When Ga5AlP6 [#8] is calculated with HSE06@PBE, the computed smallest direct gap is 2.240 eV.
When MgCd4Se2Te3 [#119] (+0.75% uniaxial deformation along [110]) is calculated with LDA, the computed smallest direct gap is 0.658 eV.
We ran HSE06@PBE on BaPbSn2O6 [#123] and found that its computed smallest direct gap is 3.110 eV.
As measured, unstrained LaAlO3 (perovskite, R-3c) has a band gap of 5.6 eV. We ran PBE+D3(BJ) on LaAlO3 [#160] (cell parameters taken from InAlO3) and found that its computed smallest direct gap is 1.812 eV.
In experiments on WSSe (alloy, P63/mmc), the optical gap is 1.77 eV (1 layer, micro-photoluminescence peak). When WSSe [#187] (cell parameters taken from ReSSe) is calculated with optB86b-vdW, the computed smallest direct gap is 0.685 eV.
We ran optB88-vdW on K2CuAs [#63] (under 4.5 GPa) and found that its computed smallest direct gap is 1.229 eV.
Measurements on unstrained HfSe2 (1T, P-3m1) find a smallest direct gap of 2.02 eV (reflectivity). When CdI2-type HfSe2 (-0.75% (0001) biaxial strain) is calculated with r2SCAN0, the computed smallest direct gap is 2.993 eV.
In experiments on NaF (Fm-3m), the band gap is 12.0 eV (rock-salt, approximate). When rock-salt NaF [Fm-3m] is calculated with LDA (VWN), the computed smallest direct gap is 5.988 eV.
We ran HSE06@PBE on Si2GeO6 [#21] (under 10 GPa) and found that its computed smallest direct gap is 6.780 eV.
We ran GFN1-xTB (tight binding) on Ti3GeO8 [#8] (remark: doubtful: it relaxed to a cell whose proportions differ from the given one's by over 8%) and found that its computed smallest direct gap is 1.846 eV.
We ran r²SCAN on HfSnO4 [#123] and found that its computed smallest direct gap is 1.554 eV.
When WMoO6 [P4cc] is calculated with r²SCAN, the computed smallest direct gap is 1.187 eV.
We ran r²SCAN on NaLaTe2 [#166] and found that its computed smallest direct gap is 2.494 eV.
We ran PBE0@PBE on In3Al5N8 [#156] (strained +0.75% in shear between [1-100] and [0001]) and found that its computed smallest direct gap is 2.119 eV.
As measured, unstrained ReSSe (alloy, P-1) has an optical gap of 1.39 eV (exciton peak in optical absorption). We ran HSE06@PBE on ReSSe [#2] ((001) in-plane biaxial strain of +2%, no out-of-plane cell relaxation) and found that its computed smallest direct gap is 1.654 eV.
We ran PBE on Mg3CdZn2O6 [#8] (+1% (001) biaxial strain) and found that its computed smallest direct gap is 1.371 eV.